First-principles data

| crystal | symmetry | case | method | remark | result | experiment |
|---|---|---|---|---|---|---|
| Cr2PAs | Pmn21 | (100) surface, 9.3 Å film | PW91 | doubtful | DOS near EF (about ±0.2 eV) 0.984 states/eV per atom | - |
| GeSc2Se2Te2 | Imm2 | (010) surface, 8.7 Å film | GGA-PBE | - | E_vac − E_CBM 4.17 eV | - |
| ordered MoS₀.₅Se₁.₅ | P2/m, no. 10 | two-dimensional (2D) nanosheet, 2 monolayers | DFT-LDA | - | E_vac − E_CBM 4.14 eV | - |
| ZrSnSe₄ (zirconium tin selenide) | I-4, no. 82 | - | PET-OMat-S+D3(BJ) (machine-learned potential) | - | volume 29.8 A^3/atom | - |
| 3R-WS2 | R3m | sheet, 4 layers | DFT-LDA | - | computed electronic band gap 0.95 eV | WS2 (R3m): optical gap = 2.0 eV (nanostructure, 1 layer, 295 K, photoluminescence) |
| Ca2 O5 S1 Ti2 | Amm2, no. 38 | - | GGA-PBE | - | volume 14.4 A^3/atom | - |
| Ta-W compound TaW | - | (010)-oriented slab, around 9 Å thick, {110} surface in the parent cubic setting | GGA-PBEsol | - | unit cell dimension a 3.206 Å; cell parameter along the b axis 4.508 Å; average distance from each atom to its closest neighbor 2.721 Å; distance between the outermost atomic planes 6.889 Å | - |
| Cd₂ZnTe₃ (cadmium zinc telluride) | Pm, no. 6 | - | PET-OMAD-S (machine-learned potential) | - | Debye temperature from elastic constants 176.5 K | - |
| In5As3Sb2 | R3m | (11-20) surface, 8.9 Å film | GGA-PBEsol | - | computed electronic band gap 0.74 eV | InAs0.6Sb0.4 (random alloy without CuPt ordering, F-43m): band gap = 0.12 eV (film, 13 K, photoluminescence) |
| Se | C2 | - | PBE+D3(BJ) | - | unit cell dimension a 7.029 Å; cell parameter along the b axis 4.064 Å; lattice constant c 5.133 Å; mass density 5.365 g/cm^3; average distance from each atom to its closest neighbor 2.444 Å; mean bond length at the Se site for 2-fold coordination 2.444 Å | Se (grey, P3121): density = 4810 kg/m³ |
| CoCuAl | F-43m | - | GGA-PBEsol | - | unit cell dimension a 5.459 Å | - |
| Na1 S1 Sb1 Se1 | R3m, no. 160 | - | r2SCAN meta-GGA | doubtful | direction-averaged hole mass mh (harmonic mean) 0.698 m_e | - |
| MnCo2 | P-3m1 | (0001) surface, 11.9 Å film | GGA-PBE | doubtful | work function 4.80 eV | - |
| ZnCdHg₂S₄ (zinc cadmium mercury sulfide) | P-42m, no. 111 | - | GGA-PBEsol | - | B0 65 GPa | - |
| Ta-Ti-Ru compound TaTiRu₂ | P4/mmm, no. 123 | (110) facet, thickness t = 8.8 Å | r2SCAN meta-GGA | doubtful: it includes the strain energy of another functional's geometry | specific surface energy 2.40 J/m² | - |
| Mg₂GaAl₃O₈ (magnesium gallium aluminum oxide) | P1, no. 1 | - | r2SCAN meta-GGA | - | unit cell dimension a 3.100 Å; cell parameter along the b axis 5.376 Å; lattice constant c 8.575 Å | - |